Simulation summary

Task: estimate the rVV10 result for As<sub>2</sub>SSe<sub>2</sub> (R-3m, No. 166).
Answer: atomic volume 23.2 Å³ per atom

Q: What does rigid-ion Morse (force field) give for α-PbO2-type GeO2 (Pbcn) (+0.75% biaxial strain in the (001) plane)?
A: The atomic volume is 9.4 Å³ per atom.
Experimentally, unstrained GeO2 (P42/mnm) has a volume of 9.26 Å³/atom (diffraction).

Q: What does MACE-MPA-0+D3(BJ) (machine-learned potential) give for MgAl2O4 (Cmcm)?
A: The atomic volume is 8.6 Å³ per atom.
Experiment gives MgAl2O4 (Fd-3m) a volume of 9.87 Å³/atom (diffraction).

Q: What does MACE-MPA-0 (machine-learned potential) give for CaCd<sub>2</sub>GeSi (I4mm, No. 107)?
A: The atomic volume is 22.3 Å³ per atom.

Q: What does r2SCAN+rVV10+SOC give for Rb<sub>2</sub>LuBiS<sub>4</sub> (P2/m, No. 10) (at 4 GPa)?
A: The atomic volume is 25.2 Å³ per atom.

Task: estimate the PET-OMat-S (machine-learned potential) result for Ti<sub>2</sub>Ge (P-62m, No. 189).
Answer: atomic volume 16.4 Å³ per atom

Q: What does TM give for ScTe (P6<sub>3</sub>/mmc, No. 194)?
A: The atomic volume is 24.7 Å³ per atom.
When ScTe (P63/mmc) is measured, the volume is 24.71 Å³/atom (293 K, diffraction).

Task: estimate the MS0 result for K<sub>2</sub>LiOCl (P4/mmm, No. 123).
Answer: atomic volume 21.2 Å³ per atom

Task: estimate the PET-OMAD-S (machine-learned potential) result for HfGeO<sub>4</sub> (I4<sub>1</sub>/amd, No. 141).
Answer: atomic volume 11.5 Å³ per atom
Experimentally, HfGeO4 (I41/a) has a volume of 10.34 Å³/atom (diffraction).

Task: estimate the HSE06 hybrid DFT result for PdAlTe<sub>4</sub> (C2/m, No. 12) (-2.4% biaxial strain in the (001) plane).
Answer: atomic volume 25.4 Å³ per atom

Q: What does PET-MAD-S 1.6 (machine-learned potential) give for VP (I4<sub>1</sub>md, No. 109)?
A: The atomic volume is 13.2 Å³ per atom.
In the lab, VP (P63/mmc) shows a volume of 13.62 Å³/atom (diffraction).

Q: What does CHGNet 0.3.0 (machine-learned potential) give for Ba<sub>2</sub>Sc<sub>2</sub>O<sub>5</sub> (P4/mmm, No. 123) (at 6 GPa)?
A: The atomic volume is 15.4 Å³ per atom.

Task: estimate the HSE12 result for BaSrSn (F-43m, No. 216).
Answer: atomic volume 46.5 Å³ per atom

Q: What does DFT (PBEsol) give for Ag2AuSbTe4 (I-42m)?
A: The atomic volume is 31.8 Å³ per atom.

Task: estimate the DFT-LDA result for Au<sub>6</sub>Sb<sub>3</sub>Te<sub>2</sub>Se (Cm, No. 8).
Answer: atomic volume 22.4 Å³ per atom

Task: estimate the vdW-DF2 result for ScHfZr<sub>3</sub> (Cm, No. 8).
Answer: atomic volume 24.2 Å³ per atom

Task: estimate the rSCAN result for PbHfO<sub>3</sub> (R3m, No. 160).
Answer: atomic volume 14.4 Å³ per atom
Experimentally, PbHfO3 (Pbam) has a volume of 13.97 Å³/atom (diffraction).

Q: What does HSE06 hybrid DFT give for AgAuInBS4 (I-4)?
A: The atomic volume is 20.1 Å³ per atom.

Q: What does revPBE0 give for LiNO2 (Imm2, #44)?
A: The atomic volume is 10.8 Å³ per atom.

Q: What does r2SCAN meta-GGA give for Al2PSb (C2/m)?
A: The atomic volume is 19.6 Å³ per atom.

Q: What does DFT (PBEsol) give for LaZnAl (Imm2, No. 44) (-2% biaxial strain in the (001) plane)?
A: The atomic volume is 21.7 Å³ per atom.

Q: What does DFT (PBEsol) give for In<sub>2</sub>AlBP<sub>4</sub> (Amm2, No. 38)?
A: The atomic volume is 20.2 Å³ per atom.

Q: What does HSE06 hybrid DFT give for CdAl<sub>2</sub>GeSbAs<sub>3</sub> (Cm, No. 8)?
A: The atomic volume is 25.4 Å³ per atom.

Task: estimate the revTPSS result for YAuAgIn (F-43m, No. 216).
Answer: atomic volume 20.4 Å³ per atom

Task: estimate the WC result for SiSe<sub>2</sub> (I-42d, No. 122).
Answer: atomic volume 25.3 Å³ per atom
When SiSe2 (Ibam) is measured, the volume is 28.28 Å³/atom (diffraction).

Task: estimate the MACE-MPA-0 (machine-learned potential) result for MgGeP2 (I-42d) (at 1.5 GPa).
Answer: atomic volume 21.9 Å³ per atom

Task: estimate the r2SCAN meta-GGA result for SrCa<sub>5</sub>Ga<sub>4</sub>As<sub>8</sub> (C2, No. 5).
Answer: atomic volume 24.8 Å³ per atom

Q: What does DFT-LDA give for rhombohedral Al<sub>4</sub>C<sub>3</sub> (R-3m, No. 166) (-1.5% uniaxial strain along [1-100])?
A: The atomic volume is 11.2 Å³ per atom.
In experiments on unstrained Al4C3 (R-3m), the volume is 11.42 Å³/atom (diffraction).

Task: estimate the DFT (PBEsol) result for CaAuLi (Imm2).
Answer: atomic volume 21.3 Å³ per atom

Task: estimate the AM05 result for chalcopyrite ZnSnSb<sub>2</sub> (+2.4% biaxial strain in the (001) plane).
Answer: atomic volume 32.1 Å³ per atom

Q: What does PET-OMAD-S (machine-learned potential) give for TiCd<sub>2</sub>Sn (P4/mmm, No. 123)?
A: The atomic volume is 19.5 Å³ per atom.

Q: What does HSE06 hybrid DFT give for BaPtAu4 (Cmmm) (at 1 GPa)?
A: The atomic volume is 21.4 Å³ per atom.